First-principles data

According to PBEsol, CaF6Re [R-3, rhombohedral] has a net magnetic moment μ of 0.4 μ_B/atom.

At the optB86b-vdW level, MoP2 [Pa-3, cubic] shows a net magnetic moment μ of 0.7 μ_B/atom.

At the r2SCAN+rVV10 level, HfVSe3Te [Pm] shows a net magnetic moment μ of 0.2 μ_B/atom.

According to r²SCAN, CrPPt5 [P4/mmm, tetragonal] (alternating spin-up and spin-down (100) planes) has a net magnetic moment μ of 0.0 μ_B/atom.

According to PBEsol, FeGaO3 [P63/mmc, hexagonal] (collinear uudd ordering) has a net magnetic moment μ of 0.0 μ_B/atom. When FeGaO3 (orthorhombic Pc2_1n, Pna21) is measured, the saturation moment per atom is 0.09 μB (ceramic, 5 K, vibrating sample magnetometry).

According to WC, GaMnNi6 [P4/mmm, tetragonal] (under uniaxial strain of -2.4% in the [001] direction, other dimensions fixed) has a net magnetic moment μ of 0.6 μ_B/atom.

According to rMS-RPBEl, Ge2Mn2Tm [I4/mmm, tetragonal] ((110)-plane biaxial strain: -3%) has a net magnetic moment μ of 1.2 μ_B/atom.

According to HSE06, AlNi5 [Pmmn, orthorhombic] has a net magnetic moment μ of 0.5 μ_B/atom.